Computed values

[r2SCAN] NaCdPS4 (space group I-4): orientationally averaged effective hole mass (harmonic average) = 1.625 m_e
[HSE06] strontium zirconium oxide (Sr2ZrO4) (space group Pbam), (010) face, thickness t = 15.3 Å: ionization energy = 5.19 eV
[PBEsol] rubidium indium molybdenum oxide (RbInMo2O8) (space group P-3m1), F substituting for O (FO) (1-fold site), site fraction 1/24: calculated maximum bandgap in the neighbourhood of the Fermi energy = 3.144 eV, calculated electronic gap between occupied and empty levels = 0.869 eV
[MS-B86bl] Y2IrAl3 intermetallic (space group P63/mmc), La substituting for Y (LaY), site fraction 1/12: electronic density of states near the Fermi level (within about 0.4 eV) = 0.531 states/eV per atom
[PBEsol] lithium tantalum oxide (LiTaO2) (space group P63/mmc): orientationally averaged effective hole mass (harmonic average) = 0.649 m_e, arithmetic mean of the Voigt and Reuss shear moduli = 115.4 GPa, Young's modulus (Voigt–Reuss–Hill average) = 283.2 GPa, elastic tensor component C11 = 478.8 GPa, elastic tensor component C12 = 119.3 GPa
[rVV10] indium bismuth sulfide (InBiS) (space group C2/m), two-dimensional (2D) nanosheet, 1L nanosheet: effective mass of electrons = 0.20 m_e
[r²SCAN+D3(BJ)-ATM] Sn3S4Se2 (space group P3m1): calculated maximum bandgap in the neighbourhood of the Fermi energy = 1.188 eV, calculated electronic gap between occupied and empty levels = 1.188 eV
[r2SCAN] La3P2S (space group P-3m1), (11-20) surface, 6.3 Å film: ⟨dNN⟩ = 2.911 Å, film thickness measured between the outermost atomic centers = 4.198 Å, separation of the closest pair of atoms = 2.885 Å
[HSE06] Zr2Ti6Si7Ge (space group Cm), neutral Si vacancy (site 4 of 5), 32-atom cell: electronic density of states near the Fermi level (within about 0.4 eV) = 0.380 states/eV per atom
[r2SCAN] MnRh5In4 (space group P4/mmm): electronic density of states near the Fermi level (within about 0.2 eV) = 0.315 states/eV per atom, degree of spin polarisation around EF = 8.90 %, largest local magnetic moment (spin contribution) = 4.117 Bohr magnetons
[r²SCAN+rVV10] ordered TiNiCuIn0.5Al0.5 (space group P-4m2), neutral antisite Cu on the Ti sublattice (CuTi) (14-fold site), 32 atoms per supercell, pure elements as reference: E_f = 1.45 eV
[r²SCAN+D3(BJ)-ATM] NaBTiO4 (space group I-4): ΔEf = -2.79 eV/atom
[HSE06] lanthanum indium nitride (La6In2N) (space group Fm-3m), (111) face, thickness t = 17.5 Å: workfunction = 3.04 eV
[HSE06] ordered Sn3AsSe1.5S0.5 (space group P-1): electronic density of states near the Fermi level (within about 0.4 eV) = 0.350 states/eV per atom
[r²SCAN+rVV10] La2Ti2O7 (space group C2/m), (110) surface, 5.8 Å film: γ_surf = 1.03 J m-2
[DD-RSH-CAM] lithium tantalum oxide (Li3TaO4) (space group P2/c), Zn substituting for Li (ZnLi) (site 3 of 3), site fraction 1/12: calculated maximum bandgap in the neighbourhood of the Fermi energy = 5.441 eV, calculated electronic gap between occupied and empty levels = 0.000 eV, net magnetic moment of the simulation cell (spin only) = 1 Bohr magnetons, largest local magnetic moment (spin contribution) = 0.254 Bohr magnetons; vs experiment: undoped Li3TaO4 (alloy, Fm-3m): band gap 4.65 eV
[r²SCAN+SOC] RaCd2P2 (space group P-3m1): calculated direct band gap = 0.941 eV
[PBEsol] platinum nickel silicide (PtNi3Si5) (space group P3m1), neutral Ni monovacancy (VNi) (next to 4 Si), 36 atoms per supercell, pure elements as reference: E_f = 0.61 eV
[r²SCAN+SOC] CaAuAl intermetallic (space group Pnma), neutral antisite Ca on the Au sublattice (CaAu), 24 atoms per supercell, pure elements as reference (remark: doubtful: it includes the strain energy of another functional's geometry): E_f = 3.71 eV
[r²SCAN+rVV10] hafnium chromium phosphide (HfCr6P4) (space group P-6m2), As substituting for P (AsP) (6-fold site), site fraction 1/12: electronic density of states near the Fermi level (within about 0.4 eV) = 0.552 states/eV per atom, degree of spin polarisation around EF = 0.46 %, net magnetic moment of the simulation cell (spin only) = 32.44 Bohr magnetons, largest local magnetic moment (spin contribution) = 2.162 Bohr magnetons
[HSE06] (11-20)-oriented Ti3NbC2N2 surface (space group R3m), thickness t = 4.6 Å: workfunction = 3.56 eV
[r²SCAN+SOC] AuCu5Ga2 intermetallic (space group I4/mmm), neutral antisite Au on the Ga sublattice (AuGa), supercell of 32 atoms: electronic density of states near the Fermi level (within about 0.4 eV) = 0.292 states/eV per atom
[r2SCAN] ScPdGa4 intermetallic (space group P21/m): lattice constant a = 4.112 Å, unit-cell parameter b = 6.643 Å, lattice constant c = 7.758 Å
[PBEsol+D3(BJ)] Ca4Mg intermetallic (space group I4/m), (101) face, thickness t = 11.1 Å (remark: doubtful: it includes the strain energy of another functional's geometry): γ_surf = 0.78 J m-2